Calculated properties

formula; space group; system; experiment; functional; remark; calculated band gap [eV]
stephanite (Ag₅SbS₄); -; geometry: r2SCAN; band gap 1.6 eV (stephanite); B3LYP; it relaxed far from the starting structure; 1.9
monoclinic Pb₂NbO₂(SeO₃)₂Cl; P2₁, no. 4; geometry: r2SCAN; Pb2NbO2(SeO3)2Cl (monoclinic): band gap 3.67 eV; CAM-B3LYP; -; 6.6
orthorhombic LaInO₃; -; geometry: r2SCAN; -; evGW0; -; 4.9
monoclinic BiCdO₂Cl; P2₁/m, no. 11; r2SCAN+rVV10 optimized structure; -; an optimally tuned hybrid with spin-orbit coupling; -; 4.5
InF3; R-3c; -; band gap 8.2 eV; r2SCAN0; -; 7.8
monoclinic NiPS₃; C2/m, no. 12; r2SCAN+rVV10 optimized structure; optical gap 1.8 eV (roughly, the onset of absorption above weak d–d peaks, between 10 and 400 K, by spectroscopic ellipsometry, on a single crystal); LC-ωPBE; -; 7.8
rhombohedral B₄C; R3̄m, no. 166; geometry: r2SCAN; band gap 2.1 eV (rhombohedral, 298 K, listed as direct); QSGW; -; 2.9
tetragonal AgInS₂; -; geometry: r2SCAN; band gap 1.87 eV (tetragonal chalcopyrite); PBE0; -; 2.1
cubic Sr(NO₃)₂; Pa3̄, no. 205; -; -; DFT-r2SCAN; -; 4.4
tetragonal Ru₂Ge₃; P4̄c2, no. 116; geometry: r2SCAN; band gap 0.34 eV (high-temperature, thermal gap); DFT-HSE06; -; 0.8
orthorhombic SrGa₂S₄; Fddd, no. 70; geometry: r2SCAN; band gap 4.4 eV (orthorhombic); PBE0; -; 4.7
orthorhombic KIn(TeO₃)₂; Pnma, no. 62; geometry: r2SCAN; -; DD-r2SCANH with spin-orbit coupling; -; 5.2